Computed values

compound & space group & functional & result & observed \\
\hline
Ir2CoGe & I4/mcm & DFT (r2SCAN) & atomic volume 13.7 Å^3/atom & - \\
TiBeSi & P6$_{3}$/mmc & DFT (PBE) & atomic volume 12.7 Å^3/atom & - \\
Ca$_{4}$La$_{2}$CTe$_{5}$ & P-3m1 & hybrid DFT (HSE06) & computed E$_{g}$ 0.85 eV & - \\
NaHg & P6$_{3}$/mmc & DFT (r2SCAN) & atomic volume 26.7 Å^3/atom & NaHg (Cmcm): volume = 25.26 Å³/atom (diffraction) \\
Hf9TiOs3Si & P63/mmc & DFT (r2SCAN) & calculated density 13.83 g/cm³; energy above the convex hull of competing phases 48 meV per atom; E$_{coh}$ 6.96 eV/atom; density of states at the Fermi energy 1.13 per eV per atom & - \\
U2WOs2 & Cmcm & DFT (r2SCAN) & atomic volume 17.7 Å^3/atom & - \\
BeClF & Pna2$_{1}$ & r2SCANh & E$_{form}$ -2.57 eV/atom & - \\
Os$_{2}$ZrSn & Fm-3m & LAK & computed minimum direct gap minus fundamental gap with the LAK functional 0.11 eV & - \\
Ba3In2P4 & C2/c & DD-r2SCANH with spin-orbit coupling & computed E$_{g}$ 2.03 eV & - \\
NaCaBN$_{2}$ & Cmcm & DFT (r2SCAN) & atomic volume 13.5 Å^3/atom & - \\
FeHf$_{2}$O$_{5}$ & Cmcm & DFT (PBE) & calculated density 7.45 g/cm³; E$_{coh}$ 6.92 eV/atom & - \\
Fe(SeO$_{4}$)F & C2/c & r2SCAN+U & current spin polarization P (maximized over direction) 0.0 %; largest altermagnetic band splitting 0.00 eV; mean altermagnetic band splitting 0.000 eV; energy by which the lowest altermagnetic ordering is favored over its best non-AM competitor -0.3 meV per magnetic atom & - \\